Computed values

1. tetragonal Al₂Co₂Ir₂FeHf (P4̄m2): MACE-MPA-0 (machine-learned potential) Hill shear modulus 72.12 GPa, E_Hill 194.1 GPa, elastic stiffness coefficient c11 330.5 GPa, elastic stiffness coefficient c12 106.0 GPa, elastic stiffness coefficient c13 193.7 GPa, elastic stiffness coefficient c33 235.7 GPa
2. monoclinic In₂ZnCu₂Se₅ (Cm): MACE-MPA-0+D3(BJ) (machine-learned potential) Hill shear modulus 19.54 GPa, E_Hill 53.01 GPa, Poisson's ratio (Voigt–Reuss–Hill average) 0.356, longitudinal sound speed in the polycrystalline material 3.940 km/s, shear sound speed (polycrystalline) 1.861 km/s, Debye temperature derived from elastic moduli 216.0 K
3. tetragonal AlPt₈ (I4/mmm): MEAM (force field) Hill shear modulus 70.02 GPa, E_Hill 194.1 GPa, elastic stiffness coefficient c11 384.2 GPa, elastic stiffness coefficient c12 218.4 GPa, elastic stiffness coefficient c13 247.2 GPa, elastic stiffness coefficient c33 354.1 GPa
4. Mg2TeO5 (C2/c): MACE-MPA-0 (machine-learned potential) Hill shear modulus 63.30 GPa, E_Hill 162.8 GPa, Poisson's ratio (Voigt–Reuss–Hill average) 0.286, longitudinal sound speed in the polycrystalline material 6.743 km/s, shear sound speed (polycrystalline) 3.691 km/s, Debye temperature derived from elastic moduli 543.7 K
5. orthorhombic CoTi (Pnma): MACE-MPA-0 (machine-learned potential) Hill shear modulus 47.74 GPa, E_Hill 128.1 GPa, Poisson's ratio (Voigt–Reuss–Hill average) 0.342, longitudinal sound speed in the polycrystalline material 5.468 km/s, shear sound speed (polycrystalline) 2.680 km/s, Debye temperature derived from elastic moduli 377.8 K [experimental value: CoTi (Pm-3m): shear modulus = 54 GPa, Young's modulus = 143 GPa, Debye temperature = 400 K (from elastic constants, quoted from Siethoff)]
6. Ca3N2 (P63/mmc): r²SCAN Hill shear modulus 32.70 GPa, E_Hill 85.21 GPa, elastic stiffness coefficient c11 117.4 GPa, elastic stiffness coefficient c12 70.97 GPa, elastic stiffness coefficient c13 43.07 GPa
7. triclinic C₅H₉NSe₃S (P1): rVV10 Hill shear modulus 5.16 GPa, E_Hill 13.57 GPa, Poisson's ratio (Voigt–Reuss–Hill average) 0.315
8. trigonal Lu₂AsTe (P3m1): PET-OMAD-S (machine-learned potential) Hill shear modulus 22.43 GPa, E_Hill 59.50 GPa, highest zone-center phonon frequency of the computed cell 183.4 cm^-1, energy relative to the P63/mmc ordering 32.94 meV per atom, Poisson's ratio (Voigt–Reuss–Hill average) 0.327, longitudinal sound speed in the polycrystalline material 3.074 km/s
9. monoclinic CaSe₂ (C2/c): PET-OMAD-S (machine-learned potential) Hill shear modulus 15.56 GPa, E_Hill 41.84 GPa, Poisson's ratio (Voigt–Reuss–Hill average) 0.345, longitudinal sound speed in the polycrystalline material 3.844 km/s, shear sound speed (polycrystalline) 1.872 km/s, Debye temperature derived from elastic moduli 215.0 K
10. orthorhombic IrFeSe₃ (Cmc2₁): SevenNet-l3i5 (machine-learned potential) Hill shear modulus 43.40 GPa, E_Hill 116.9 GPa, Poisson's ratio (Voigt–Reuss–Hill average) 0.346, longitudinal sound speed in the polycrystalline material 4.468 km/s, shear sound speed (polycrystalline) 2.167 km/s, Debye temperature derived from elastic moduli 279.6 K
11. orthorhombic Rh₂NbZr₂ (Immm): PET-OMat-S (machine-learned potential) Hill shear modulus 38.35 GPa, E_Hill 106.3 GPa, Poisson's ratio (Voigt–Reuss–Hill average) 0.386, longitudinal sound speed in the polycrystalline material 4.964 km/s, shear sound speed (polycrystalline) 2.141 km/s, Debye temperature derived from elastic moduli 269.4 K
12. Ga4P3Bi (I-42m): GFN1-xTB (tight binding) Hill shear modulus 28.19 GPa, E_Hill 72.63 GPa, elastic stiffness coefficient c11 84.05 GPa, elastic stiffness coefficient c12 44.11 GPa, elastic stiffness coefficient c13 43.35 GPa, elastic stiffness coefficient c33 84.54 GPa
13. orthorhombic Ni₃Pt₃Co (Imm2): EAM (force field) Hill shear modulus 56.66 GPa, E_Hill 155.6 GPa, Poisson's ratio (Voigt–Reuss–Hill average) 0.373, longitudinal sound speed in the polycrystalline material 4.231 km/s, shear sound speed (polycrystalline) 1.905 km/s, Debye temperature derived from elastic moduli 275.9 K
14. monoclinic Ba₂N₆IBr (Pm): PET-MAD-S 1.6 (machine-learned potential) Hill shear modulus 16.37 GPa, E_Hill 41.99 GPa, Poisson's ratio (Voigt–Reuss–Hill average) 0.283, longitudinal sound speed in the polycrystalline material 3.549 km/s, shear sound speed (polycrystalline) 1.953 km/s, Debye temperature derived from elastic moduli 231.7 K
15. trigonal Hg₆STe₅ (P3m1): Stillinger-Weber (force field) Hill shear modulus 15.45 GPa, E_Hill 41.66 GPa, elastic stiffness coefficient c11 68.04 GPa, elastic stiffness coefficient c12 37.00 GPa, elastic stiffness coefficient c13 32.85 GPa, elastic stiffness coefficient c33 70.67 GPa
16. SrCu4Sn (F-43m): PBEsol Hill shear modulus 38.71 GPa, E_Hill 101.8 GPa, elastic stiffness coefficient c11 128.8 GPa, elastic stiffness coefficient c12 72.88 GPa, elastic stiffness coefficient c44 48.14 GPa, Poisson's ratio (Voigt–Reuss–Hill average) 0.315